With DFT (LDA), we obtain for a neutral La vacancy in face-centered cubic La (calculated in a cell of 36 atoms) a density of states within about 0.4 eV of the Fermi level of 1.529 states/eV per atom. With DFT-r2SCAN, we obtain for the (110) surface of FeNiP$_4$ (P2/m) (film thickness 10.0 Å) (remark: doubtful: it includes the strain energy of another functional's geometry) a surface energy of 1.06 J/m². Calculations on the (0001) surface of ecandrewsite (ZnTiO$_3$) (film thickness 13.8 Å) with DFT-PBEsol yield an ionization potential of 6.46 eV. When MoO3 (Pnma) is measured, the volume is 12.68 Å³/atom (293 K, diffraction). With LDA+U, we obtain for MoO$_3$ (P6/mmm) a volume of 14.6 Å³ per atom. Calculations on the (010) surface of ordered W$_{0.5}$Mo$_{0.5}$ (Cmmm) (film thickness 13.4 Å) with DFT (LDA) yield a work function of 4.97 eV. With DFT-PBE, we obtain for a neutral Hf monovacancy in ordered Hf$_{0.5}$Zr$_{0.5}$N (P-6m2) (calculated in a cell of 36 atoms) a density of states within about 0.4 eV of the Fermi level of 0.272 states/eV per atom. As measured, Ga2Se3 (phase not stated) has a formation enthalpy of -406 kJ/mol (298 K, emf cell). With WC, we obtain for Ga$_2$Se$_3$ (R-3c) an energy of formation of -0.46 eV per atom. Calculations on Zn$_3$SnTe$_4$ (Pm-3m) with DFT-PBEsol yield a volume of 24.8 Å³ per atom.